Crystal	Space group	Case	Method	Result	observed
AgI2	C2/m, monoclinic	-	hybrid DFT (HSE06)	calculated minimum direct energy gap 1.93 eV	-
Ac2Zr3O9	P2/c	-	DFT (r2SCAN)	density ρ 6.85 g/cm^3; formation energy with respect to competing phases 30 meV atom⁻¹; cohesive energy 7.28 eV atom⁻¹	-
Th2Te5	I4/mmm, tetragonal	-	r²SCAN+rVV10	lowest principal plasma energy 0.77 eV; fraction of incident solar radiation absorbed by a flat surface 51 %; negative of the ratio of the real to the imaginary part of the permittivity at 633 nm 0.00; 633 nm reflectivity 41 %	-
ThTe	P63/mmc, hexagonal	-	DFT (r2SCAN)	formation energy with respect to competing phases 8 meV atom⁻¹; DOS at EF 0.63 per eV per atom	-
VO5As	P4/n, tetragonal	-	r²SCAN, of the electrons alone, at long wavelengths	refractive index 2.111; optical birefringence 0.293	-
NaCl-type ScS	-	compare: structure	RPBE	volume V from the Hammer–Hansen–Nørskov functional (RPBE) 18.27 Å^3/atom; E_form (GGA-RPBE) -1.759 eV atom⁻¹	volume 17.23 Å³/atom (diffraction), formation enthalpy -413 kJ/mol (powder, 298 K, mass-loss Knudsen effusion)
Ir3Sc2Th5	P4/mbm, tetragonal	-	DFT (r2SCAN)	highest zone-centre vibrational wavenumber excluding the longitudinal-optical (LO) shift 162 cm^-1; minimum optical vibrational frequency 30 cm^-1; ν(Sc) for oscillation in unison with its own images 135 cm^-1	-
CuAs2Cl	R3m	-	r²SCAN, of the electrons alone, at long wavelengths	refractive index 2.871; optical birefringence 0.586	-